| Crystal | Space group | Method | Remark | Result | lab value |
|---|---|---|---|---|---|
| cesium terbium cadmium selenide (CsTbCdSe3) | Cmcm | DFT-PBE | - | lattice parameter a 4.314 Å; unit-cell parameter b 16.374 Å; c 11.228 Å | a = 4.261, b = 15.832, c = 11.11 Å (153 K, diffraction, on the paper's own axes) |
| Y2Fe14B | P42/mnm | RPBE | - | lattice parameter a 8.813 Å; c 12.045 Å | a = 8.732, c = 11.946 Å (tetragonal, single crystal) |
| BiSbTeSe2 | R3m | DFT (r2SCAN) | - | lattice parameter a 4.194 Å; c 30.693 Å | a = 4.16, c = 29.41 Å (powder XRD of crushed crystals) |
| strontium tin selenide (SrSn2Se4) | Fdd2 | B3LYP | it relaxed far from the starting structure | lattice parameter a 22.401 Å; unit-cell parameter b 21.592 Å; c 16.193 Å | a = 21.892, b = 21.893, c = 13.547 Å (293 K, diffraction, on the paper's own axes) |